Simulation summary

[r²SCAN] molybdenum cobalt silicide MoCo3Si2 in P4/mmm, tetragonal, on the lattice of MoRu3Si2: bulk modulus = 105 GPa
[MS0] Ti3GeN2 in P63/mmc, hexagonal, -2.25% biaxial strain in the (11-20) plane, other dimensions held: density of states within about 0.4 eV of the Fermi level = 0.401 states/eV per atom
[rev-vdW-DF2] hafnium tin selenide Hf2Sn3Se10 in C2/m, monoclinic: volume = 25.9 Å³/atom
[HSE06+D3(BJ)] C6H9N5Pd in P-1, triclinic, at 4 GPa: volume = 8.3 Å³/atom [lab value: C6H9N5Pd (P-1) at ambient pressure: volume 10.02 Å³/atom (150 K, diffraction)]